DFT results

Hf2GeSiO8 [I-4m2], interstitial Ag
functional: r2SCAN, against HSE06's band edges
donor ionisation energy (EC − ED): 2.17 eV
depth of the defect's deepest level from the nearer band edge: 2.17 eV
acceptor ionization energy ΔEA from the valence band edge: 4.70 eV

Mg4InV3P16O48 [P-1], (110) surface
functional: r2SCAN+U
remark: may be polar
surface formation energy: 0.61 J/m²

Ni3In2Sb [P3m1], (0001) surface plane
functional: the study of adsorption in HSE06 (starting from r2SCAN's structures)
hydrogen adsorption energy calculated with the HSE06 hybrid functional: -0.47 eV
sulfur adsorption energy calculated with the HSE06 hybrid functional: -0.76 eV
HSE06 adsorption energy of H relative to that of S: 0.30 eV

ZrZnSb2 [Pmmn]
functional: DFT (r2SCAN)
rigidity modulus: 49 GPa
Young's modulus (Y): 124 GPa

Co6Ta2Mo2O17 [R32]
functional: r2SCAN+U+rVV10
volume: 12.1 Å³ per atom

Ag2Cd2InV3O12 [Cc]
functional: DFT (r2SCAN)
volume: 13.6 Å³ per atom

Ba13Au14Bi14 [P-3], compare: mixture
functional: DFT (LDA)
DFT-LDA atomic volume: 31.34 Å³ per atom
LDA formation energy: -0.750 eV atom⁻¹

GdCd7Zn8AsTe7Se8 [R3m], (01-18) surface plane
functional: DFT (r2SCAN)
surface formation energy: 0.38 J/m²

stannite Cu2HgSiTe4 [I-42m], (001) surface
functional: DFT (r2SCAN)
surface formation energy: 0.32 J/m²

tetragonal PbVO3
functional: hybrid DFT (HSE06)
calculated direct band gap: 3.14 eV

AlMo(PO4)3 [P21/c]
functional: DFT (r2SCAN)
magnetic moment per atom: 0.00 Bohr magnetons per atom

U3Ni3Sb4 [I-43d]
functional: r2SCAN+rVV10
E_form: -0.63 eV atom⁻¹

W4Sb3As3Se8 [P3]
functional: HSE06+D3
magnetic moment per atom: 0.00 Bohr magnetons per atom

La6Sc4Ga3Al2BO24 [I-42d]
functional: hybrid DFT (HSE06)
E_form: -3.23 eV atom⁻¹

Y3AmGe3 [R3c]
functional: DFT (r2SCAN)
E_form: -0.89 eV atom⁻¹

HfGeTe4 [Cmc21]
functional: r2SCAN+rVV10
calculated bandgap: 0.49 eV
experiment: optical gap = 0.6 eV (assuming an indirect gap, at room temperature, from a Tauc plot of absorption)

BaCa(O2)2 [P21/c]
functional: DFT (r2SCAN)
bulk modulus B: 87 GPa

AcRhO3 [Pnma]
functional: DFT (r2SCAN)
E_form: -2.36 eV atom⁻¹

Zr7RhCdIn [P4/mmm]
functional: DFT-PBEsol
bulk modulus B: 111 GPa

Ca16Ti15TeO48 [P1]
functional: r2SCANh
mass density: 4.15 g/cm³

CsLa3Ni8Ge8 [P4/mmm]
functional: DFT (r2SCAN)
mass density: 6.99 g/cm³
formation energy ΔEcp relative to the most competing phases: 51 meV atom⁻¹
E_coh: 4.59 eV atom⁻¹
N(EF): 0.74 per eV per atom

RaHfN2 [P4/nmm]
functional: DFT (r2SCAN)
rigidity modulus: 42 GPa
Young's modulus (Y): 111 GPa

CaAl2ThO6 [Pmc21]
functional: hybrid DFT (HSE06)
calculated direct band gap: 6.52 eV
calculated band gap in the presence of spin-orbit coupling: 6.37 eV

Ti10O19 [P-1]
functional: DFT (r2SCAN)
maximum atomic magnetic moment μ_max: 0.31 μ_B
μ0M: 0.02 T
magnitude of the spin polarisation of the Fermi-level density of states: 14 %
ferromagnetic stabilization energy relative to the lowest competing magnetic order: 36 meV per magnetic atom

La5Y3O12 [P3m1]
functional: hybrid DFT (HSE06)
calculated direct band gap: 5.57 eV
calculated band gap in the presence of spin-orbit coupling: 5.36 eV
mass density: 6.26 g/cm³
formation energy ΔEcp relative to the most competing phases: 65 meV atom⁻¹

BaOsF6 [R-3], (11-20) surface, slab: large
functional: the study of adsorption in HSE06 (starting from r2SCAN's structures)
hydrogen adsorption energy calculated with the HSE06 hybrid functional: 0.20 eV

K2TiAs2 [Ibam]
functional: the study of doping limits (r2SCAN+rVV10, against HSE06's band edges)
p-type doping limit relative to the valence band maximum: -0.69 eV
n-type pinning energy below the CBM: -0.65 eV

clinopyroxene CaMnSi2O6, (110) surface plane
functional: r2SCAN+U
ionization potential (IP): 5.93 eV

Hf5Ru8In5 [Cmmm], (100) surface plane, slab: large
functional: RPBE
adsorption energy of CO calculated with the RPBE functional: -0.01 eV

InAlN2 [P1]
functional: r2SCAN+rVV10
bulk modulus B: 175 GPa

CsAgZn12Al2 [P-62m]
functional: r2SCAN+rVV10
magnetic moment per atom: 0.00 Bohr magnetons per atom

MgCdS2 [Pna21], carriers: holes
functional: HSE06 with spin-orbit coupling where it matters, averaged at 300 K, over all directions
HSE06 mean hole effective mass mh*: 1.67 mₑ